Computed values

Calculations on In4GaSb5 [I-4] with r2SCAN0 yield an atomic volume of 33.1 Å³/atom. Calculations on MnGe2SeTe2 [P3m1] with HSE06 hybrid DFT (remark: not the ground state; doubtful: it includes the strain energy of another functional's geometry) yield a heat of formation of -0.29 eV/atom. With r2SCAN+rVV10, we obtain for CaFeOS [P21] (remark: doubtful: differences from other cells or methods may come from unequal k-meshes, smearings or other settings) a maximum spin magnetic moment on a single atom of 3.148 Bohr magnetons. Calculations on Cu2InGaS4 [I-42m] with LMBJ yield an electron band mass of 0.22 m0. With PET-OMAD-S (machine-learned potential), we obtain for InAl5As3P3 [P3m1] a heat of formation of -0.43 eV/atom. With HSE12s, we obtain for CsLuTe2 [R-3m] a calculated band gap E_g of 1.98 eV. Calculations on Mg5ZnO6 [R32] ((0001) biaxial strain, ε = -0.5%) with GGA-PBEsol yield a wavenumber of the lowest-lying optical phonon at the Brillouin zone centre (negative if imaginary) of 167.2 1/cm, an average lattice thermal conductivity at 300 K of 24.50 W/mK, a 300 K lattice thermal conductivity (LTC) transverse to the c axis of 18.30 W/mK, a c-axis phonon thermal conductivity κ_ph at T = 300 K of 36.89 W/mK and a directionally averaged lattice thermal conductivity at 300 K without isotope scattering of 25.29 W/mK. Experimentally, unstrained ZnO (P63mc) has a band gap of 3.2 eV (bulk). Calculations on rock salt ZnO [Fm-3m] (+1.8% shear, axes [110] and [001]) with HSE03 yield a calculated minimum direct energy gap of 3.550 eV. Calculations on Y2PtCu [Fm-3m] with r2SCAN meta-GGA yield an elastic stiffness coefficient c44 of 37.95 GPa, an isotropic Poisson ratio (VRH) of 0.329, a speed of sound (longitudinal, polycrystalline) of 4.153 km s⁻¹, a transverse sound velocity v_t of the polycrystalline aggregate of 2.098 km s⁻¹ and a Debye temperature from elastic wave velocities of 254.1 K. As measured, SrC2 (I4/mmm) has a volume of 19.09 Å³/atom (diffraction). With GGA-PBEsol, we obtain for SrC2-I an atomic volume of 18.4 Å³/atom. With rVV10, we obtain for SnC2N2S2 [P-1] (remark: without LO-TO splitting) a top zone-centre optical mode of 2072 1/cm. With PET-OMAD-S (machine-learned potential), we obtain for KLiMgS2 [I-4m2] a Hill shear modulus of 11.56 GPa, an E_Hill of 30.31 GPa, an elastic stiffness coefficient c11 of 70.08 GPa, an elastic stiffness coefficient c12 of 7.71 GPa, an elastic stiffness coefficient c13 of 10.77 GPa and an elastic stiffness coefficient c33 of 45.44 GPa.